Calculations on SrPbHf2O6 (P4/mmm) with DFT-PBEsol yield a mean atomic volume of 14.0 Å³ per atom.
Calculations on AgCl$_2$Rb (P$\bar{3}$m1, #164) with rSCAN (remark: doubtful) yield a directional harmonic mean hole mass ⟨1/m$_h$*⟩⁻¹ of 1.619 m_0.
Calculations on KLaZr2O6 (Fm-3m) with AM05 (remark: doubtful) yield a directional harmonic mean hole mass ⟨1/m$_h$*⟩⁻¹ of 1.384 m_0.
Calculations on PdSb (F$\bar{4}$3m, #216) with RPBE yield an electronic density of states near the Fermi level (within about 0.2 eV) of 0.787 states/eV per atom and a relative energy E$_{rel}$ (reference: P63/mmc structure) of 343.2 meV per atom.
With PBEsol0, we obtain for In$_2$Te$_3$ (Imm2, #44) (uniaxially strained by +3% along [001]) a calculated band-gap energy of 1.19 eV. When unstrained In2Te3 (sphalerite, F-43m) is measured, the band gap is 1.04 eV.
Calculations on LaOs3Si2 (P6/mmm) (-1% uniaxial strain along [11-20]) with DFT-PBEsol (remark: doubtful) yield an electronic density of states near the Fermi level (within about 0.2 eV) of 0.878 states/eV per atom and a strain energy of 0.612 meV per atom.
With DFT (LDA), we obtain for NbNiSi (P4$_2$22, #93) a calculated band-gap energy of 0.00 eV.
With SevenNet-0 (machine-learned potential), we obtain for BaCaZr2O6 (P4/mmm) (started as P4/mmm (form 1)) a mean atomic volume of 14.9 Å³ per atom.
With DFT-PBE, we obtain for β-N$_4$Si$_3$ (under biaxial strain of -1.5% in the (0001) plane) (remark: without LO-TO splitting) a highest-frequency Γ mode without LO–TO splitting of 1052 cm-1. In the lab, unstrained N4Si3 (P63/m) shows a highest zone-centre phonon of 1047 cm⁻¹ (Raman).
With DFT-r2SCAN, we obtain for epsilon-HfH2 (I4/mmm) a bulk modulus of 158 GPa.
Calculations on B2 NiAl (Pm-3m) with DFT-PBE yield an electronic density of states near the Fermi level (within about 0.2 eV) of 0.433 states/eV per atom, a ⟨v$_F$⟩ of 7.114 10⁵ m/s, a Voigt–Reuss–Hill shear modulus of 71.87 GPa, a VRH Young's modulus of 186.9 GPa, a c$_{11}$ of 201.0 GPa and a c$_{12}$ of 133.5 GPa. In experiments on it, the shear modulus is 71.5 GPa (polycrystal, 295 K), the Young's modulus is 206 GPa (B2), the C11 is 212 GPa (B2, single crystal, 298 K) and the C12 is 143 GPa (B2, single crystal, 298 K).
With GW (G0W0 from PBE), we obtain for cubic O$_3$SrTi (Pm$\bar{3}$m, #221) (under biaxial strain of +3% in the (001) plane) a calculated band-gap energy of 3.09 eV. In the lab, unstrained O3SrTi (Pm-3m) shows a band gap of 3.2 eV (298 K).
With DFT (LDA), we obtain for Al$_3$Ni$_3$YZr$_2$ (Amm2, #38) an electronic density of states near the Fermi level (within about 0.4 eV) of 0.590 states/eV per atom.
Calculations on AlCuNb$_2$ (Pmmm, #47) (biaxially strained by +1% in the (001) plane, cell otherwise fixed) with LAK (remark: doubtful) yield a ⟨v$_F$⟩ of 3.731 10⁵ m/s.
Calculations on 1T-HfSe2 (P-3m1) with r2SCAN0 yield a calculated band-gap energy of 1.80 eV. In experiments on it, the band gap is 1.13 eV (n-type).
With r2SCAN+rVV10, we obtain for BiITi (P3m1, #156) (at 1 gigapascals) a lattice parameter a of 3.581 Å, a unit-cell edge length c of 7.416 Å, a ρ of 7.739 g/cm³, an average nearest-neighbour interatomic distance of 2.817 Å and an average distance from the Bi site to its 3 nearest neighbors of 2.960 Å.
Calculations on Be$_3$O$_4$Zn (Amm2, #38) (uniaxially strained by +1.5% along [010]) with DFT-PBE yield a longest Zn bond length in the first coordination shell of 1.971 Å and an average transverse strain of -0.315 %.
With DFT-PBE, we obtain for FeGe$_2$Pd$_2$ (Pmma, #51) an E$_{form}$ of -0.16 eV atom⁻¹.
Calculations on TaV2MoSe6 (R3) (+2.25% biaxial strain in the (0001) plane) with DFT-PBE (remark: doubtful) yield an electronic density of states near the Fermi level (within about 0.2 eV) of 0.459 states/eV per atom, a maximum spin magnetic moment on a single atom of 1.946 Bohr magnetons, a strain energy of 4.277 meV per atom and a mean in-plane stress (negative in compression) of 1.518 GPa.
Calculations on CdTe$_2$Zn (R3m, #160) with HSE06@PBE yield a calculated smallest valence-to-conduction band gap at the same k-point of 1.537 eV.
With MACE-MPA-0 (machine-learned potential), we obtain for O$_7$P$_2$Pb$_2$ (P2$_1$/c, #14) (under biaxial strain of +4.5% in the (001) plane) a strain energy of 9.437 meV per atom and a mean in-plane stress (negative in compression) of 1.732 GPa.
With HSE06@PBE, we obtain for SSeSn (P6$_3$mc, #186) a calculated smallest valence-to-conduction band gap at the same k-point of 1.747 eV.
Calculations on GaInSSe (P$\bar{6}$m2, #187) (at 4 gigapascals) with r2SCAN0 yield a calculated smallest valence-to-conduction band gap at the same k-point of 2.650 eV.
With GFN1-xTB (tight binding), we obtain for AlGa$_2$P$_3$ (Cc, #9) (uniaxially strained by +0.75% along [001]) a strain energy of 0.382 meV per atom and a uniaxial stress (+ tensile, − compressive) of 0.755 GPa.